{"compound": "PtHf3S8", "space_group": "P-3m1", "method": "rev-vdW-DF2", "theoretical band gap [eV]": 0.67}
{"compound": "Sc2RhCu", "space_group": "Fm-3m", "method": "HISS", "theoretical band gap [eV]": 0.00}
{"compound": "chromium ditelluride", "space_group": "Pnnm", "system": "+1% biaxial strain in the (001) plane", "method": "DFT-HSE06", "remark": "not the ground state", "theoretical band gap [eV]": 0.00}
{"compound": "Al8Ru5CoPt2", "space_group": "I4/mmm", "system": "-1% biaxial strain in the (100) plane", "method": "DFT-PBEsol", "theoretical band gap [eV]": 0.00}
{"compound": "SnPb7S6Se2", "space_group": "P2/m", "system": "+3% biaxial strain in the (100) plane", "method": "DFT-r2SCAN", "theoretical band gap [eV]": 0.28}
{"compound": "PbGe3C2", "space_group": "P3m1", "method": "r2SCAN+D3(BJ)", "theoretical band gap [eV]": 0.00}
{"compound": "TaMoWReSe8", "space_group": "Pmm2", "method": "PBEsol+DMFT", "theoretical band gap [eV]": 0.00}
{"compound": "CH3N3O2Se", "space_group": "P-1", "system": "at 8 GPa", "method": "TASK", "theoretical band gap [eV]": 4.23}
{"compound": "AlGa2ScN4", "space_group": "Pm", "system": "at 6 GPa", "method": "DFT-r2SCAN", "theoretical band gap [eV]": 3.42}
{"compound": "CmS2", "space_group": "P21/m", "system": "+0.8% uniaxial strain along [001]", "method": "DFT-HSE06", "theoretical band gap [eV]": 0.00}
{"compound": "ordered PbSe0.5Te0.5", "space_group": "Pmn21", "method": "HSEsol", "theoretical band gap [eV]": 0.81, "measured": "PbSe0.5Te0.5 (alloy, Fm-3m): band gap = 0.3 eV (300 K, optical gap)"}
{"compound": "manganese fluorotitanate", "space_group": "Fm-3m", "system": "-0.5% biaxial strain in the (111) plane", "method": "DFT-r2SCAN", "theoretical band gap [eV]": 1.43}
{"compound": "SnCd2Ag4GeS8", "space_group": "Pm", "system": "at 3 GPa", "method": "SCAN", "theoretical band gap [eV]": 0.90}
{"compound": "Au3SbO4", "space_group": "P-43n", "method": "DFT-r2SCAN", "theoretical band gap [eV]": 0.00}
{"compound": "C8H6N2O2Te4", "space_group": "P-1", "method": "BEEF-vdW", "remark": "doubtful: so small a gap may close between the k-points", "theoretical band gap [eV]": 0.10}
{"compound": "TiErSi", "space_group": "P4/nmm", "system": "+2.4% biaxial strain in the (110) plane", "method": "HSEsol", "theoretical band gap [eV]": 0.00}